{"formula": "La2YMoO6 (lanthanum yttrium molybdenum oxide)", "sg": "#1", "xc": "r²SCAN", "remark": "not the ground state", "ΔE_f [eV/atom]": -3.23}
{"formula": "BeZnS2", "sg": "P-4m2", "xc": "DD-r2SCANH", "calculated electronic band gap [eV]": 4.60}
{"formula": "ordered MgSb1.5As0.5", "sg": "#5", "xc": "GGA-PBEsol", "ΔE_f [eV/atom]": -0.19}
{"formula": "Ti-Ag-In compound TiAgIn", "sg": "#216", "xc": "HISS", "mean atomic volume [Å³ per atom]": 20.6}
{"formula": "SnMgSe2 (tin magnesium selenide)", "sg": "#186", "xc": "BEEF-vdW", "mean atomic volume [Å³ per atom]": 30.0}
{"formula": "Al2AgLiSe3Te", "sg": "#1", "xc": "PBE0", "calculated electronic band gap [eV]": 3.53}
{"formula": "RbScC2O6", "sg": "R-3", "xc": "HSE", "remark": "without LO-TO splitting", "highest Γ-point phonon frequency [cm-1]": 1463}
{"formula": "ZnSr2PAs", "sg": "#36", "xc": "PET-OMat-S+D3(BJ) (machine-learned potential)", "bulk modulus [GPa]": 48}
{"formula": "Pd-Cu compound PdCu2", "sg": "#12", "case": "ε_[100] = +2.4%, uniaxial", "xc": "WC", "N(E) within ~0.2 eV of E_F [states/eV per atom]": 0.375}
{"formula": "ZrCo2As2 (zirconium cobalt arsenide)", "sg": "#139", "xc": "r2SCAN+rVV10", "calculated electronic band gap [eV]": 0.00}
{"formula": "InCuZnMgS4", "sg": "#82", "xc": "revPBE0", "calculated electronic band gap [eV]": 3.00}
{"formula": "Ga2InBP4", "sg": "#160", "xc": "MACE-MPA-0 (machine-learned potential)", "lowest q = 0 optical phonon frequency ν_opt (minus sign if imaginary) [cm-1]": 52.03}
{"formula": "Sr-Sn compound Sr2Sn", "sg": "#225", "xc": "SCAN", "hole effective mass (harmonic mean over directions) [m_e]": 0.551}
{"formula": "AgAlSe2 (silver aluminum selenide)", "sg": "#156", "case": "(0001) biaxial strain, ε = -1.5%", "expt.": "unstrained AgAlSe2 (I-42d): volume = 23.83 Å³/atom (diffraction)", "xc": "LDA", "mean atomic volume [Å³ per atom]": 20.0}
{"formula": "Zr2ReRh", "sg": "P4/mmm", "xc": "GAM", "remark": "doubtful", "average v_F [10⁵ m/s]": 4.030}
{"formula": "Be4SO3", "sg": "#38", "case": "(001) biaxial strain, ε = +1%", "xc": "r²SCAN", "remark": "without LO-TO splitting", "highest Γ-point phonon frequency [cm-1]": 903}
{"formula": "Pb2BO3Br", "sg": "#150", "expt.": "band gap = 3.33 eV (UV absorption edge)", "xc": "HSE", "calculated electronic band gap [eV]": 4.31}
{"formula": "YRhH6", "sg": "R-3m", "xc": "HSE12s", "calculated lowest direct bandgap [eV]": 3.080}
{"formula": "Au2GeTe3", "sg": "#36", "xc": "rVV10", "remark": "doubtful: the cells may differ in a second way, such as a distortion that only some of them made, so their differences needn't come from the stated change", "mean atomic volume [Å³ per atom]": 32.1}
{"formula": "Al2Ga2BP5", "sg": "#160", "xc": "GFN1-xTB (tight binding)", "mean atomic volume [Å³ per atom]": 20.0}
{"formula": "stannite SnMnCu2Se4", "case": "(001) biaxial strain, ε = +2%", "xc": "CHGNet 0.3.0 (machine-learned potential)", "mean atomic volume [Å³ per atom]": 24.4}
{"formula": "CaMgTl2I6 (calcium magnesium thallium iodide)", "sg": "#6", "xc": "r2SCAN+rVV10+SOC", "mean atomic volume [Å³ per atom]": 38.8}
{"formula": "La-Ru-Pd compound La2RuPd", "sg": "#123", "xc": "LDA", "remark": "doubtful", "average v_F [10⁵ m/s]": 3.946}
{"formula": "CsLiOsO4 (cesium lithium osmium oxide)", "sg": "#82", "xc": "HSE", "calculated lowest direct bandgap [eV]": 2.420}
{"formula": "RbBa2TaO5", "sg": "Immm", "xc": "G0W0+BSE", "electron–hole binding energy of the lowest direct excitonic state [eV]": 0.812, "lowest bright exciton energy [eV]": 4.627, "refractive index at 589 nm including excitonic effects": 2.076}
{"formula": "Ba-Cd-Pb compound BaCdPb", "sg": "#194", "xc": "WC", "remark": "doubtful: it relaxed to a cell whose proportions differ from the given one's by over 8%; without LO-TO splitting", "highest Γ-point phonon frequency [cm-1]": 134}
{"formula": "Sn2HfSiO8", "sg": "#119", "xc": "r²SCAN", "mean atomic volume [Å³ per atom]": 11.9}
{"formula": "SnSi6C2Ge5", "sg": "#160", "xc": "r²SCAN", "lattice constant a [Å]": 3.764, "c-axis length [Å]": 64.76, "calculated density [g/cm³]": 4.229, "mean nearest-neighbor separation [Å]": 2.202}
{"formula": "V2HfSiC4", "sg": "#156", "case": "fixed HfCr2SiC4 cell", "xc": "HSE12", "calculated electronic band gap [eV]": 0.00}
{"formula": "ordered Mg0.6Zn0.4Se", "sg": "#166", "xc": "r2SCANh", "calculated lowest direct bandgap [eV]": 2.116}
{"formula": "MnRe3Ga4Si4 (manganese rhenium gallium silicide)", "sg": "#107", "case": "ε_[110] = +3%, uniaxial", "xc": "GGA-PBEsol", "energy difference ΔE with respect to the unstrained lattice [meV per atom]": 10.74, "σ_uniaxial (tensile > 0) [GPa]": 8.743}
{"formula": "3R-WS2", "sg": "#160", "case": "ε_[1-100] = -2.4%, uniaxial", "expt.": "unstrained WS2 (R3m): volume = 17.74 Å³/atom (diffraction)", "xc": "optB88-vdW", "mean atomic volume [Å³ per atom]": 18.0}